We ran r²SCAN on Al3AsSb2 (space group I-4m2) and found that its volume is 27 Å³ per atom.
When VGeAl (space group Fdd2) is calculated with AM05, the volume is 14 Å³ per atom.
Experimentally, NbLiO3 (R-3c) at ambient pressure has a volume of 10.29 Å³/atom (diffraction). When paraelectric NbLiO3 (at 6 GPa) is calculated with PET-OMat-S (machine-learned potential), the volume is 11 Å³ per atom.
When MnLa4Mg (space group F-43m) is calculated with GGA-PBE, the volume is 31 Å³ per atom.
We ran MACE-MPA-0 (machine-learned potential) on ordered Mg0.5Cd0.25Hg0.25Te (space group Cm) and found that its volume is 36 Å³ per atom.
When AlBAsSb (space group R3m) is calculated with PBE+D3(BJ), the volume is 21 Å³ per atom.
When ordered Sc0.25Ga0.25Al0.5N (space group Cm) (at 7.5 GPa) is calculated with SevenNet-l3i5 (machine-learned potential), the volume is 11 Å³ per atom.
When SnHfGe2O8 (space group I-4) is calculated with SevenNet-l3i5 (machine-learned potential), the volume is 11 Å³ per atom.
We ran EAM (force field) on AlCu7Ag8 (space group P3m1) and found that its volume is 15 Å³ per atom.
We ran PET-OMAD-S (machine-learned potential) on Co3RhAl4 (space group Im-3m) (-0.75% biaxial strain in the (110) plane) and found that its volume is 12 Å³ per atom.
We ran SevenNet-l3i5 (machine-learned potential) on RuOS (space group Pmn2_1) (-1.6% biaxial strain in the (001) plane) (remark: doubtful: it relaxed to a cell whose proportions differ from the given one's by over 8%) and found that its volume is 13 Å³ per atom.
When In3BP4 (space group P-43m) (at 0.5 GPa) is calculated with PET-MAD-S 1.6 (machine-learned potential), the volume is 21 Å³ per atom.
When MoTaCN (space group R3m) is calculated with SevenNet-0 (machine-learned potential), the volume is 11 Å³ per atom.
In the lab, FeNi (P4/mmm) shows a volume of 11.49 Å³/atom (diffraction). We ran GGA-PBEsol on L10 FeNi (space group P4/mmm) and found that its volume is 11 Å³ per atom.
We ran GGA-PBE on CSiO4 (space group P-3m1) and found that its volume is 14 Å³ per atom.
We ran DFT-LDA on MnCd2O4 (space group Fmmm) (at 7.5 GPa) and found that its volume is 11 Å³ per atom.
When ordered Mo0.5W0.5O3 (space group P4mm) is calculated with SevenNet-0 (machine-learned potential), the volume is 15 Å³ per atom.
When Zr3Si3N8 (space group Pm) is calculated with PET-OMat-S (machine-learned potential), the volume is 14 Å³ per atom.
As measured, TaAgO3 (R3c) has a volume of 12.10 Å³/atom (diffraction). When cubic TaAgO3 is calculated with r²SCAN, the volume is 12 Å³ per atom.
As measured, MgTe (P63mc) has a volume of 33.00 Å³/atom (diffraction). We ran GGA-PBE on MgTe (space group F-43m) and found that its volume is 34 Å³ per atom.
When Cd3Mg3S5Se (space group P3m1) is calculated with GGA-PBEsol, the volume is 19 Å³ per atom.
Experiment gives AlPO4 (P3121) a volume of 12.86 Å³/atom (diffraction). We ran GGA-PBE on cristobalite-type AlPO4 (space group I-4) and found that its volume is 16 Å³ per atom.
We ran MACE-MPA-0 (machine-learned potential) on KTi2CP (space group P4mm) (-2.25% biaxial strain in the (110) plane) and found that its volume is 21 Å³ per atom.
As measured, ZnAu (Pm-3m) has a volume of 15.48 Å³/atom (diffraction). When B2 ZnAu (space group Pm-3m) is calculated with r²SCAN, the volume is 16 Å³ per atom.